DFT results

Ga2In4P3Sb3 (P3m1), Ti dopant on a Ga site (next to 4 P), 16.7% Ti-doped | DFT (PBEsol) | lattice parameter along the a axis: 4.283 angstrom | unit-cell parameter c: 21.13 angstrom | mean distance between the dopant and its 4 nearest neighbours: 2.504 angstrom | ΔV/V (per-atom volumes): -0.080 %
thortveitite-type Mg2As2O7 (C2/m), P dopant on an O site (site 2 of 3), 7.14% P-doped | DFT (PBE) | net spin magnetisation per cell: 1 μ_B | max. atomic spin moment ms: 0.381 μ_B
NbNiSi (niobium nickel silicide) (F-43m), (110) face, film thickness 10.0 Å | DFT (PBEsol) (remark: doubtful) | density of electronic states g(E) within roughly 0.2 eV on either side of the Fermi level: 0.437 states/eV per atom
Y2HfZrO7 (yttrium hafnium zirconium oxide) (Imma) | SevenNet-l3i5 (machine-learned potential) | Voigt–Reuss–Hill shear modulus: 88.21 GPa | polycrystalline Young's modulus (Hill): 225.1 GPa | frequency of the highest optical mode at Γ in the computed cell: 769.0 1/cm | energy of mixing ΔE_mix (reference states: Y2Hf2O7 and Y2Zr2O7, both in space group Fd-3m): -0.148 meV/atom | Voigt-Reuss-Hill Poisson ratio ν_VRH: 0.276 | polycrystalline longitudinal sound velocity: 6.723 km/s
AlN (aluminum nitride), (10-10)-oriented film, with a thickness of about 14 Å | PW91 | CBM depth below vacuum: 2.98 eV
TiS3 (titanium sulfide), 2D sheet | hybrid DFT (HSE06) | CBM depth below vacuum: 4.68 eV
Na2Ge2Se5 (Cmcm), As dopant on a Se site (site 2 of 5), site fraction 1/20 | PBE+D3(BJ) (remark: doubtful: it includes the strain energy of another functional's geometry) | ΔE_sub: 1.91 eV
ordered Hg0.8Zn0.2Te(11-20) surface (R3m), film thickness 9.1 Å | DFT (r2SCAN) | γ_surf: 0.14 J/m²
CuCr2S4 (copper chromium sulfide) (I41/amd), Pt dopant on a Cr site, site fraction 1/8 | DFT (PBEsol) | lattice parameter along the a axis: 6.864 angstrom | unit-cell parameter c: 9.713 angstrom | mean distance between the dopant and its 6 nearest neighbours: 2.382 angstrom | ΔV/V (per-atom volumes): 0.875 %
Zn2SeO (Cmmm) | DFT (PBE) | volume per atom: 18.1 Å3/atom
TaS2 (tantalum sulfide), 2D sheet | DFT (r2SCAN) | workfunction: 5.19 eV
InAlAsSb (P3m1), Pb substituting for In, 1 in 9 | DFT (PBEsol) (remark: doubtful) | ΔE_sub: 0.95 eV
MnZnTe2 (R3m), (11-20) surface, 4.3 Å film | DFT (PBEsol) (remark: not the ground state) | theoretical band gap: 0.51 eV; vs measured: bulk MnZnTe2 (alloy, F-43m): optical gap = 2.0 eV (UV-vis-NIR absorption edge)
B19 PtMo | WC | density of electronic states g(E) within roughly 0.2 eV on either side of the Fermi level: 0.742 states/eV per atom | mean Fermi velocity ⟨vF⟩: 3.653 10⁵ m/s
CdMnTe2 (cadmium manganese telluride) (P-3m1) | DFT (PBE) | lowest Γ-point phonon frequency excluding acoustic modes (imaginary reported as negative): 59.73 1/cm
mitrofanovite Pt3Te4 (R-3m), (10-11) surface, 6.9 Å film | DFT (PBE) | workfunction: 4.74 eV